DFT results

Calculations on chalcopyrite GaAlAs2 [I-42d] (temperature: 300, grain: 20) with HSE06 yield a lattice thermal conductivity along c at 300 K by the Boltzmann equation in HSE06 of 39.15 W/(m K). When Al0.5Ga0.5As (alloy, F-43m) is measured, the thermal conductivity is 11 W/(m K) (alloy).
Calculations on Ba2NiWO6 [Fm-3m] with HSE06 yield a volume of 13.1 Å³/atom. Experimentally, Ba2NiWO6 (Fm-3m) has a volume of 13.11 Å³/atom (diffraction).
Calculations on alpha′-CoFe (j: 0.7, double counting: fixed, bands: r2scan, kelvin: 600) with r2SCAN+DMFT at 600 K with J = 0.7 eV and a fixed double counting yield a resistivity's change with a tenth of the assumed scattering rate of 14 %, a paramagnet's power factor at 600 K by DMFT of 0.6 μW/(cm K²) and a paramagnet's electronic thermal conductivity at 600 K by DMFT of 22.4 W/(m K).
With r2SCAN, we obtain for NiAs-type MgS [P63/mmc] an electronic permittivity by r2SCAN of 4.94. As measured, MgS (rock-salt, Fm-3m) has an electronic permittivity of 5.11.